Calculated properties

compound, space group, system, theory, remark, calculated E_gap [eV], observed
LaYV2O8, I-4m2, -, revTPSS, -, 3.1, -
CsCaP, P4/nmm, -1% biaxial strain in the (001) plane, SCAN0, -, 3.2, -
La3YSb4, Cmmm, -, HSE06, -, 0.0, -
TaZn3, P-6m2, on the lattice of TaAu3, MS2, -, 0.0, -
Sb3GaN2As2, Cmm2, same cell size and shape as In3GaN2As2, r2SCAN, -, 0.0, -
Ba3SrTaNbSe9, P3m1, -, HSE06, -, 0.7, -
Hf2CuNi3Al2, P-4m2, -, HSE06, -, 0.0, -
ordered Ti0.5Zr0.5B2, P6/mmm, -, HSE06, -, 0.0, -
ordered Ba1.5Sr0.5PtI, Pm, -, HSE06, -, 0.0, -
NbMoS3Se, P3m1, [11-20] axis strained uniaxially by -1.5%, GFN1-xTB (tight binding), doubtful: it relaxed to a cell whose proportions differ from the given one's by over 8%, 0.0, -
MgHfAs2, C2/m, -, HSE06, -, 0.0, -
GaAl6N3As4, R3m, -, r2SCAN, -, 0.0, -
chalcopyrite magnesium silicon arsenide, -, -, v2-sregTM, -, 1.3, band gap = 1.83 eV
AlSiO3, P-31m, -, HSE06, -, 5.2, -
ordered RhSn1.5Ge0.5, Fmm2, same cell size and shape as Rh2InSn3, rev-vdW-DF2, -, 0.0, -
Ga4BAs5, R3m, -, HSE06, -, 0.6, -
La2IrNi, R3m, -, HSE06+D3(BJ), -, 0.0, -
β-tungsten trioxide, Pbcn, [100] axis strained uniaxially by +0.5%, HSE06, -, 2.8, unstrained WO3 (phase not stated): band gap = 2.8 eV (orthorhombic)
SrMg2N2, P-3m1, -1% (0001) biaxial strain, MGGAC, -, 2.6, -
Pd2Ag2Zn, I4/mmm, -, r2SCAN, -, 0.0, -
BAl3N2As2, Cm, -, HSEsol, -, 0.5, -
BaPdCdGa, R3m, [0001] axis strained uniaxially by +1%, HSE06, -, 0.0, -
CuBS2, I-42d, +3% uniaxial strain along [001], DD-RSH-CAM, -, 3.3, "CuBS2 (I-42d): optical gap = 3.61 eV (at an unstated temperature, by diffuse reflectance, on a powder)"
Sc4Se3STe2, C2, +1% biaxial strain in the (010) plane, HSE03+SOC, -, 1.2, -
barium aluminum tantalate, Fm-3m, -, HSE06, -, 5.2, -
AgAuICl, Cm, -, evGW@r2SCAN, -, 3.7, -
CdF2, P3m1, -, r2SCAN+D3(BJ)-ATM, -, 3.4, CdF2 (Fm-3m): band gap = 8.0 eV (approximate value)
MnMgC2O6, R-3, -, HSE06, -, 5.5, -
NiSe2, P-3m1, -, r2SCAN+D3(BJ), -, 0.0, -
GeSi5, Imm2, -, SCAN+rVV10, -, 0.8, -
Zn2BrCl3, Fmm2, -, HSE06+D3(BJ), -, 4.9, -
InNbF6, Fm-3m, -, HSE06, -, 4.2, -